- cubic cadmium fluoride: PET-OMAD-S (machine-learned potential) mean atomic volume 13 Å^3/atom [observed: volume = 13.03 Å³/atom (diffraction)]
- PtCu₂ (No. 227): PET-OMAD-S (machine-learned potential) mean atomic volume 12 Å^3/atom